DFT-HSE06 run on Cu2HgGeTe3S (#8) finished: theoretical band gap Eg = 0.49 eV
HSE06+D3 run on tetradymite-type Sb2Te2Se (R-3m) finished: theoretical band gap Eg = 0.30 eV [expt.: band gap = 0.34 eV (296 K, optical transmission)]
DFT-HSE06 run on Hg8Cd3RuTe12 (#1) finished: theoretical band gap Eg = 0.00 eV
DFT-HSE06 run on Ag2CdSiTe4 (#82) finished: theoretical band gap Eg = 1.48 eV